compound	symmetry	system	functional	result	experiment
triclinic titanium platinum antimonide (TiPt3Sb5)	P1, #1	-	r2SCAN+rVV10	largest atomic moment 0.60 μB; magnetisation 0.00 T; size of the spin polarisation at Fermi level 0.00 %; lead of parallel spins over the best other order -8 meV per magnetic atom	-
L12 MnPd3	Pm-3m, #221	-	r2SCAN	volume 14.8 Å³/atom	MnPd3 (I4/mmm): volume 14.83 Å³/atom (diffraction)
InNbTe3	Amm2	-	r2SCAN+rVV10	density 6.94 g/cm³; energy above competing phases 35 meV/atom; cohesive energy 3.85 eV/atom; states at Fermi level 0.49 per eV per atom	-
La2NiO5	P21/c	-	r2SCAN	computed band gap 0.23 eV	-
monoclinic magnesium zirconium telluride (MgZrTe3)	C2/m, #12	-	r2SCAN+rVV10	density 5.60 g/cm³; energy above competing phases 46 meV/atom; cohesive energy 4.06 eV/atom	-
monoclinic Ba5CAs2	C2, #5	-	r2SCAN	volume 39.5 Å³/atom	-
Y4Zr4O5N4I6	I-4m2	-	r2SCAN+rVV10	density 5.45 g/cm³; energy above competing phases 92 meV/atom; cohesive energy 6.10 eV/atom	-
monoclinic NiGaSbS4	Pm, #6	-	r2SCAN+rVV10	volume 21.4 Å³/atom	-
trigonal chromium niobium nitride (Cr2NbN2)	P-3, #147	spin polarization neglected	r2SCAN+rVV10	formation energy -0.53 eV/atom	-
tetragonal barium molybdenum oxide (Ba2MoO4)	I4/mmm, #139	-	r2SCAN	shear modulus 59 GPa; Young's modulus 153 GPa	-
rhombohedral Sm2O3 (samaria)	R-3c, #167	-	r2SCANh	density 7.34 g/cm³; energy above competing phases 50 meV/atom	Sm2O3 (phase not stated): density 7.43 g/cm³ (288 K, pycnometry)
LiFeAs	P4/nmm	double counting: fixed, kelvin: 600	PBEsol+DMFT at 600 K with a fixed double counting	magnetic ions' share of the states at the poorer edge of the gap by DMFT, taken as 0 if there is no gap or a wide band sets it 0.00 %	-
tetragonal Be7C2N2	P-4m2, #115	-	r2SCAN	shear modulus 150 GPa; Young's modulus 361 GPa	-
HfHO	P4/nmm	-	r2SCAN+rVV10	density 10.78 g/cm³; energy above competing phases 172 meV/atom; cohesive energy 6.00 eV/atom; states at Fermi level 0.22 per eV per atom	-
monoclinic yttrium cobalt titanium nitride (Y2CoTi2N5)	C2/c, #15	-	r2SCAN	magnetic moment 0.00 μB/atom	-
LaInS2	I41/amd	-	HSE06	computed least direct gap 0.90 eV	-
trigonal intermetallic RuCu	P-3m1, #164	-	r2SCAN	volume 12.8 Å³/atom	-
tetragonal sodium zinc arsenide (NaZnAs)	P4/nmm, #129	type: half-Heusler	the RPA on a second structure type (on r2SCAN's orbitals)	relative energy of the half-Heusler form by the RPA 150 meV per atom	-
trigonal cobalt hafnium selenide (CoHf2Se6)	P-31m, #162	-	r2SCAN+rVV10	volume 23.2 Å³/atom	-
cubic molybdenum silicide (MoSi)	Pm-3m, #221	(210) surface plane	r2SCAN	work function 4.26 eV	-
HfNbMn4Al2	P4/mmm	-	r2SCAN	magnetic moment 1.33 μB/atom	-
monoclinic niobium nickel silicide (Nb3NiSi2)	P2_1/m, #11	-	r2SCAN	volume 15.0 Å³/atom	-
tetragonal actinium ruthenium oxide (Ac8Ru4O19)	P-4, #81	-	HSE06	computed band gap 2.00 eV	-
orthorhombic magnesium zinc beryllium oxide (MgZnBeO3)	Pna2_1, #33	-	r2SCAN	computed least direct gap 3.76 eV	-
cubic MgPo (magnesium polonide)	F-43m, #216	-	r2SCAN	shear modulus 12 GPa; Young's modulus 31 GPa	-
rhombohedral tantalum gold carbide (Ta11Au2C9)	R3m, #160	-	r2SCAN	shear modulus 146.1 GPa; Young's modulus 373 GPa	-
monoclinic nickel palladium silicide (NiPd3Si4)	P2_1/m, #11	-	r2SCAN	bulk modulus 167 GPa	-
orthorhombic GeIr2O6	Pnnm, #58	-	r2SCAN	formation energy -1.17 eV/atom	-
MoReC	Pna21	-	r2SCAN	magnetic moment 0.00 μB/atom	-
trigonal intermetallic HfRu5Cu2	P3, #143	-	r2SCAN	formation energy -0.15 eV/atom	-
monoclinic Rb3AsTeSeS2	P2_1/c, #14	-	DD-RSH-CAM with spin-orbit coupling	computed excess of the least direct gap over the band gap by DD-RSH-CAM 0.00 eV	-
rhombohedral tungsten silicide (W7Si3)	R-3m, #166	-	r2SCAN	density 15.39 g/cm³; energy above competing phases 343 meV/atom; cohesive energy 6.78 eV/atom; states at Fermi level 0.59 per eV per atom	-